Formula; Symmetry; Case; Functional; Remark; Result; observed
Rb3CoF5; P4/mbm, #127; -; PBE+U; -; volume per atom 20.7 Å³/atom; -
SnGe; P3m1; -; PET-OMat-S (machine-learned potential); -; volume per atom 30.2 Å³/atom; -
Pb2SSe; P4/mmm, #123; -; PBEsol; -; total-energy difference E − E_C2/m 7.57 meV atom⁻¹; -
Al2AsSb; R3m, #160; -; PET-OMat-S+D3(BJ) (machine-learned potential); -; compression modulus 61 GPa; -
Pt4Tl2Bi3Cl3; -; sheet; GLLB-SC; -; calculated minimum direct band gap 2.440 eV; -
Na6TaNbO16; C2; -; PBE; -; mean bond length between the Na site and its 4 nearest neighbours 2.392 Å; -
Ag2InSn; P-6m2, #187; uniaxial strain ∥ [0001]: -0.75%; PBE; -; volume per atom 22.2 Å³/atom; -
Ca2SiO4; P21/c; -; rigid-ion Morse (force field); -; volume per atom 13.8 Å³/atom; volume 12.37 Å³/atom (diffraction)
HfZrO4; P-4m2, #115; +1.5% shear deformation between [001] and [110]; PBEsol; -; min. optical phonon freq. at Γ (imag. as negative) 98.91 1/cm; -
CrGe2S3; Immm; +2.4% uniaxial strain along [001], other dimensions held; PBEsol; -; "average distance from each atom to its closest neighbor 2.561 Å; shortest Ge–X distance (X in the first shell) 2.619 Å; maximum first-shell Ge–neighbour separation r_max 2.780 Å"; -
Zr3TaC4; Pm-3m, #221; -; PET-OMat-S (machine-learned potential); -; "Hill-averaged shear modulus GH 171.9 GPa; Hill-averaged Young's modulus 415.8 GPa; elastic constant C11 506.7 GPa; elastic constant C12 104.6 GPa; elastic constant C44 154.8 GPa; polycrystalline Poisson's ratio ν (Hill average) 0.210"; -
SnGe2O6; C2/c; -0.5% biaxial strain in the (001) plane; PBEsol; without LO-TO splitting; highest optical phonon frequency at Γ 939 1/cm; -
InGaS2; P-6m2, #187; using the InGaSe2 cell parameters; PBE+D3(BJ); -; min. optical phonon freq. at Γ (imag. as negative) 18.79 1/cm; -
Sn2SSe3; P-3m1, #164; -; PBE+D3(BJ); -; volume per atom 23.6 Å³/atom; -
AsSbS3; -; sheet; PBEsol; doubtful; EA 5.08 eV; -
HfZrN2; P-6m2, #187; (0001)-plane biaxial strain: -1%; PBEsol; doubtful; mean Fermi speed 4.859 10⁵ m/s; -
SiO2; C2/c; -2.25% uniaxial strain along [100], other dimensions held; PW91; -; calculated band gap Eg 5.98 eV; unstrained SiO2 (quartz, P3121): band gap 9.0 eV (approximate)
MgZn2Te3; Imm2; -; mBJ; -; hole effective mass (harmonic mean over directions) 0.376 m_e; -
Nb3Co3Ge2Si; P-62m, #189; (10-10)-plane biaxial strain: -3%; PBEsol; -; "cell parameter along the c axis 3.557 Å; crystal density 8.825 g/cm3; average distance from each atom to its closest neighbor 2.401 Å; shortest Co–X distance (X in the first shell) 2.283 Å; maximum first-shell Co–neighbour separation r_max 2.900 Å; ε⊥ (normal to the (10-10) plane) 3.111 %"; -
Al4SeS3; Pm, #6; -; PET-MAD-S 1.6 (machine-learned potential); -; volume per atom 23.9 Å³/atom; -
Ba3P4; Fdd2; -; r2SCAN; -; hole effective mass (harmonic mean over directions) 0.863 m_e; -
Zn5S4Se; R3m; -; Stillinger-Weber (force field); without LO-TO splitting; highest optical phonon frequency at Γ 467 1/cm; -
CdZn2O3; Cm; +1.5% shear strain between [100] and [010]; r2SCAN; -; "strain energy 0.236 meV atom⁻¹; shear stress 0.407 GPa"; -
ZnSnSe2; P-6m2, #187; -; rev-vdW-DF2; -; volume per atom 30.9 Å³/atom; -
Zn2CdGa2GeO8; Cm, #8; uniaxial strain ∥ [010]: -1%; PBE; -; "maximum first-shell Ga–neighbour separation r_max 2.087 Å; mean lateral strain ε_lat 0.319 %"; -
CuPt; Pm-3m, #221; -; PBE; -; enthalpy of formation -0.10 eV per atom; -
BP; Fm-3m; -; PBEsol; -; volume per atom 9.9 Å³/atom; BP (F-43m): volume 11.68 Å³/atom (diffraction)
TaSiCSn; Pmm2, #25; at 20 gigapascals; PBE; -; volume per atom 15.0 Å³/atom; -
NbS2I2; -; 2D sheet; PBEsol; -; valence band maximum below the vacuum level 5.41 eV; -
SnGe4Si7; Cm; +2.25% uniaxial strain along [010]; mBJ; -; calculated band gap Eg 0.85 eV; -
W3SnS5Se3; P3m1; -; PBE+D3(BJ); -; calculated band gap Eg 0.00 eV; -
VCo2NiSi2; P2_1/m, #11; uniaxial strain ∥ [001]: +0.5%; PBEsol; -; "maximum first-shell Co–neighbour separation r_max 2.758 Å; mean lateral strain ε_lat -0.191 %"; -